First-principles data

When D022 vanadium trialuminide (external pressure of 3 GPa) is calculated with LDA, the mean Fermi velocity is 2.185 10⁵ m/s.

We ran PET-OMAD-S (machine-learned potential) on SrI2 (strontium iodide) [#225] and found that its longitudinal speed of sound in a polycrystal is 2.686 km/s, its transverse speed of sound in a polycrystal is 1.324 km/s and its elastic Debye temperature is 128.2 K.

When CdZn [#227] is calculated with PET-OMat-S (machine-learned potential), the volume is 19.5 Å³ per atom.

When unstrained Mg (hcp, P63/mmc) is measured, the highest zone-centre phonon is 7.23 THz, or 241 cm⁻¹ (290 K, Γ3+ mode, from force-constant fit to measured phonon data). We ran EAM (force field) on hcp magnesium metal (ε_biax = +0.5% in the (0001) plane) (remark: without LO-TO splitting) and found that its highest zone-center phonon frequency is 255 cm⁻¹.

When Li2CuSb [#216] (uniaxial strain ε = +2% along [111]) is calculated with GGA-PBEsol, the lowest optical phonon at the zone centre (negative if imaginary) is 112.1 cm⁻¹, the mean lattice thermal conductivity at 300 K is 3.375 W/(m K), the lattice thermal conductivity across the c axis at 300 K is 3.509 W/(m K), the lattice thermal conductivity along the c axis at 300 K is 3.107 W/(m K) and the mean lattice thermal conductivity at 300 K with a single isotope of each element is 3.400 W/(m K).

When ScGaN2 [#166] is calculated with GGA-PBEsol, the hole mass (harmonic mean over directions) is 0.638 m_e.

When trigonal BaSi2 [P-3m1] is calculated with r²SCAN, the resistivity from phonons at 300 K (in the basal plane) is 27.96 μΩ cm, the resistivity from phonons at 300 K (along c) is 49.28 μΩ cm, the electron-phonon coupling constant λ is 0.362 and the electrons' mean free path at 300 K is 9.032 nm.

We ran LDA on AlGaP2 [P-4m2] (remark: doubtful: it includes the strain energy of another functional's geometry) and found that its energy of mixing from AlP and GaP in the F-43m structure is 4.366 meV/atom.

In the lab, Ag (Fm-3m) shows a volume of 16.87 Å³/atom (diffraction). We ran r²SCAN on Ag [Fm-3m] and found that its volume is 17.3 Å³ per atom.

When Zr2Ni [#140] is calculated with r²SCAN, the resistivity from phonons at 300 K (in the basal plane) is 74.78 μΩ cm, the resistivity from phonons at 300 K (along c) is 110.2 μΩ cm, the electron-phonon coupling constant λ is 0.751 and the electrons' mean free path at 300 K is 2.197 nm.

Measurements on unstrained PdCu (Pm-3m) find a volume of 13.34 Å³/atom (diffraction). We ran GGA-PBEsol on B2 PdCu [#221] (ε_biax = +3% in the (110) plane) and found that its volume is 13.4 Å³ per atom.

We ran GGA-PBEsol on B3N2As [#119] and found that its shear modulus (Hill average) is 223.3 GPa, its Young's modulus (Hill average) is 518.6 GPa, its elastic constant C11 is 566.4 GPa, its elastic constant C12 is 57.08 GPa and its elastic constant C13 is 132.7 GPa.

When Hf2CuAl [#123] is calculated with GGA-PBEsol (remark: doubtful), the Drude plasma energy (along c) is 3.318 eV and the resistivity times mean free path, ρλ (along c) is 28.45 10⁻¹⁶ Ω m².

When Hf2VCN2 [#156] is calculated with PET-MAD-S 1.6 (machine-learned potential) (remark: without LO-TO splitting), the highest zone-center phonon frequency is 642 cm⁻¹.

Experimentally, C (Fd-3m) has a volume of 5.67 Å³/atom (313 K, diffraction). When cubic diamond (carbon) is calculated with PBE+D4, the volume is 5.7 Å³ per atom.

When NiAs-type nickel(II) telluride is calculated with GGA-PBEsol, the elastic Debye temperature is 270.5 K.

When ScAs (Fm-3m) at ambient pressure is measured, the volume is 20.39 Å³/atom (diffraction). When rock-salt scandium arsenide (external pressure of 10 GPa) is calculated with GGA-PBE, the volume is 18.8 Å³ per atom.

As measured, ZnGa2O4 (Fd-3m) has a highest zone-centre phonon of 714 cm⁻¹ (Raman). When spinel zinc gallate is calculated with GGA-PBEsol (remark: without LO-TO splitting), the highest zone-center phonon frequency is 682 cm⁻¹.

When Ta3Ru2Ga [P4/mmm] is calculated with r²SCAN, the calculated band gap is 0.00 eV.

When Li (Im-3m) is measured, the bulk modulus is 11.5 GPa (compressibility). We ran PET-OMAD-S (machine-learned potential) on fcc metallic lithium and found that its bulk modulus is 13 GPa.

When monoclinic HfO2 [P21/c] is calculated with GGA-PBEsol, the mean distance from the Hf site to its 7 nearest neighbours is 2.131 Å.

When rock-salt ScS [Fm-3m] is calculated with GGA-PBEsol, the density of states within about 0.2 eV of the Fermi level is 0.507 states/eV per atom, the mean Fermi velocity is 7.551 10⁵ m/s, the Drude plasma energy (mean over directions) is 6.798 eV and the resistivity times mean free path, ρλ (mean over directions) is 8.463 10⁻¹⁶ Ω m².

When CdAl2O4 [Fd-3m] (on the lattice of ZnAl2O4) is calculated with revPBE+D3(BJ), the calculated smallest direct gap is 3.491 eV.

When MoRuRhAl [#99] (fixed NbRuRhAl cell) is calculated with r²SCAN, the calculated band gap is 0.00 eV.